Simulation summary

At the MACE-MPA-0 (machine-learned potential) level, Ta3Ti2C5 (space group C2/m) (-0.75% uniaxial strain along [010]) shows a volume of 11 Å³/atom.
At the GGA-PBEsol level, MgZn2O3 (space group P3m1) (+1.2% biaxial strain in the (0001) plane) shows a mean electron mass of 0.22 m_e.
At the GGA-PBEsol level, Ni3AgIn6 (space group P3m1) (-3.6% biaxial strain in the (11-20) plane, other dimensions held) (remark: doubtful) shows an energy relative to the unstrained cell of 40.68 meV/atom.
At the GGA-PBE level, thortveitite (Sc2Si2O7) (space group C2/m) shows a lattice constant a of 6.553 Å, a lattice constant b of 8.578 Å, a lattice constant c of 4.734 Å, a density of 3.304 g/cm³, a mean distance to the nearest neighbour of 1.723 Å and a β of the conventional cell of 102.9 °. Experimentally, it has a = 6.505, b = 8.501, c = 4.68 Å (295 K, powder X-ray diffraction, on the paper's own axes) and a density of 3.39 g/cm³.
According to PBE+U, Bi₂MnFeO₆ (space group No. 14) has a calculated gap between filled and empty bands at the mesh's k-points, which can be wider than the band gap (0 if under 0.1 eV) of 0.74 eV.
According to r²SCAN, TiTaNbN3 (space group C2) has a volume of 10 Å³/atom.
According to PET-OMAD-S (machine-learned potential), SrAg₂Si₂ (space group No. 139) (+2% biaxial strain in the (001) plane) (remark: without LO-TO splitting) has a top optical phonon of 413 cm-1.
According to GGA-PBEsol, Ti₃Nb₂Al₃ (space group No. 193) (+0.75% biaxial strain in the (10-10) plane) has a lattice constant c of 5.204 Å, a density of 4.994 g/cm³, a mean distance to the nearest neighbour of 2.650 Å, a shortest distance from Ti to its first shell of neighbours of 2.659 Å, a longest distance from Ti to its first shell of neighbours of 3.333 Å and a strain normal to the (10-10) plane of -0.827 %.
At the PBE+D3(BJ) level, HfZrI₈ (space group No. 3) shows a volume of 40 Å³/atom.
At the PET-OMAD-S (machine-learned potential) level, Sn₂SiGe₃ (space group No. 156) shows a bulk modulus of 55 GPa.
At the PET-OMat-S (machine-learned potential) level, NaSbTe2 (space group P3m1) shows a volume of 41 Å³/atom.
According to GGA-PBE, gold (space group No. 63) has a volume of 18 Å³/atom. Experimentally, Au (Fm-3m) has a volume of 16.96 Å³/atom (diffraction).
According to mBJ, Mg2SnGeN4 (space group Pc) (+1.5% biaxial strain in the (100) plane, other dimensions held) has a hole mass (harmonic mean over directions) of 0.778 m_e.
At the GGA-PBEsol level, BiTiO₃ (space group No. 221) (at 2 GPa) shows a volume of 12 Å³/atom.
At the rev-vdW-DF2 level, WVSeTe₃ (space group No. 156) (-1.2% biaxial strain in the (0001) plane) shows a lattice constant a of 3.445 Å, a lattice constant c of 13.77 Å, a density of 8.177 g/cm³, a mean distance to the nearest neighbour of 2.648 Å, a shortest distance from Se to its first shell of neighbours of 2.564 Å and a longest distance from Se to its first shell of neighbours of 2.564 Å.
At the GLLB-SC level, tetragonal rutile tin dioxide shows a hole mass (harmonic mean over directions) of 1.677 m_e.